DFT results

Ta6CN2 in P312
functional: MACE-MPA-0 (machine-learned potential)
volume: 14 Å³/atom

Ge (germanium) in C2/m
functional: MACE-MPA-0 (machine-learned potential)
volume: 25 Å³/atom
experiment: Ge (Fd-3m): volume 22.64 Å³/atom (298 K, diffraction)

lautite (CuAsS) in Pnma
functional: PET-OMAD-S (machine-learned potential)
volume: 19 Å³/atom
experiment: volume 19.35 Å³/atom (298 K, diffraction)

Ge4BiSb3Te10 in Pm
functional: PET-OMat-S (machine-learned potential)
volume: 33 Å³/atom

Zr2HfTiO8 in Immm
functional: PBEsol
volume: 12 Å³/atom

Ca2TiRuO6 in P4/mmm
functional: PBEsol
volume: 11 Å³/atom

HfZrCN in P4/mmm
functional: PBEsol
volume: 12 Å³/atom

ordered Si0.5Sn0.5 in Pmm2
functional: PBE
volume: 28 Å³/atom

Ag4Zn2Si2S7O in P1
functional: PBEsol
volume: 20 Å³/atom

ordered Si0.25Ge0.75O2 in P-4m2
functional: PBEsol
volume: 20 Å³/atom

Li2Ag5 in C2/m
functional: PBE
volume: 17 Å³/atom

Fe3Mo in Fm-3m
functional: PBEsol
volume: 12 Å³/atom

TaNbCN in R-3m
functional: PET-OMAD-S (machine-learned potential)
volume: 11 Å³/atom

AlIn2GaAs4 in P-42m
functional: PBE+D3
volume: 26 Å³/atom

SnPbGe2 in Pm
functional: PBEsol
volume: 30 Å³/atom

Hf4Ti3IrSi8 in Pm
functional: PET-OMat-S (machine-learned potential)
volume: 16 Å³/atom